DFT results

1. Ba2YInTe5 in Cmc21, orthorhombic: PBE calculated min. direct gap 0.72 eV; vs lab value: band gap = 1.36 eV (powder, diffuse reflectance)
2. (NH4)6Sb4(SO4)3F12 in P3, trigonal: r²SCAN+D3 ΔH_f -1.34 eV/atom
3. CsErZnSe3 in Cmcm, orthorhombic: B3LYP (remark: 4f levels left out) calculated min. direct gap 3.43 eV; vs lab value: optical gap = 2.56 eV (for the face normal to the 10.9 Å axis, at an unstated temperature, by optical absorption, on a single crystal)
4. Magnéli phase V5O9: PBE+D3 a-axis length 5.467 Å, unit-cell parameter b 7.005 Å, c-axis length 8.351 Å, lattice angle α 69.19 degrees, ∠(a, c) 75.21 degrees, unit cell angle ∠(a, b) 70.82 degrees; vs lab value: a = 5.467, b = 7.007 Å (X-ray diffraction, on the paper's own axes)